P1 S3 Ti1 (R-3, no. 148), two-dimensional crystal, 3 ML by optB86b-vdW (remark: doubtful) -> net magnetization 0.1 μB per atom
K2MnTe2 (Ibam) by HSE06 -> net magnetization 1.0 μB per atom
Ag1 Co1(11-20) surface (R-3m, no. 166), film thickness 4.0 Å by PBEsol -> net magnetization 0.9 μB per atom
Au1 Co1 Fe2(110) surface (Pmmm, no. 47), film thickness 6.4 Å by PBEsol -> net magnetization 1.8 μB per atom
C1 Mo3 N3 Ti1 (P3m1, no. 156) by PBEsol -> net magnetization 0.1 μB per atom
Al1 Co1, (001)-oriented slab, approximately 12 Å thick, indexed in the unit cell of the ordered structure by r2SCAN -> net magnetization 0.5 μB per atom
Ni3 Pd1 (P21/m, no. 11) by PBEsol -> net magnetization 0.6 μB per atom; vs lab value: Ni0.75Pd0.25 (alloy, Fm-3m): saturation moment per atom = 0.59 μB
O1-CoO2, two-dimensional crystal, 2 ML by optB88-vdW -> net magnetization 0.3 μB per atom